Calculated properties

crystal	symmetry	system	theory	remark	result	measured
ordered CoSn0.25Si1.75	P-43m, no. 215	-	LDA	-	bulk modulus B0 188 GPa	-
Y2Ge2O7	C2/m	-1% biaxial strain in the (001) plane	GGA-PBEsol	-	V/N 14 Å³/atom	unstrained Y2Ge2O7 (P41212): volume = 13.02 Å³/atom (diffraction)
Ca3 Pb1 S4	P4/mmm, no. 123	-	LDA	-	V/N 23 Å³/atom	-
Li7 Ni1	Fm-3m, no. 225	-	HISS	doubtful: a missing or small moment may come from starting with too little spin, or none	electronic density of states near the Fermi level (within about 0.2 eV) 0.362 states/eV per atom	-
As2 Cd1 In1	P2/m, no. 10	-	HSE03	-	V/N 25 Å³/atom	-
Ag2 Se1 Te2	C2/m, no. 12	[100]–[010] shear strain: +3.6%	optB88-vdW	-	electronic density of states near the Fermi level (within about 0.2 eV) 0.618 states/eV per atom; energy relative to the unstrained structure 0.125 meV per atom; shear stress 0.085 GPa	-
BaCo2Sn2	I4/mmm	-	GGA-PBEsol	without LO-TO splitting	highest Γ-point phonon frequency 243 cm^-1	-
PdAgC2	P63/mmc	-	HSE	-	bulk modulus B0 161 GPa	-
rhombohedral BaBiO3	R-3, no. 148	-	HSE12s	-	calculated smallest direct gap 2.131 eV	-
InAlP2	R3m	+3% biaxial strain in the (11-20) plane	evGW0@r²SCAN	-	calculated smallest direct gap 1.815 eV	In0.5Al0.5P (zincblende random alloy, F-43m): smallest direct gap = 2.6 eV (film, low-temperature optical absorption)
O8 Se2 Sn1 Tl2	R-3m, no. 166	-	r²SCAN	-	density 6.364 g/cm3; nearest-neighbor distance averaged over all atoms 1.871 Å; lattice constant a 5.749 Å; unit cell dimension c 22.25 Å; ⟨dNN⟩ (Sn site, 6-fold coordination) 2.587 Å	-
Au1 Ni4 Ti1	F-43m, no. 216	-	r²SCAN+rVV10	-	calculated band gap 0.0 eV	-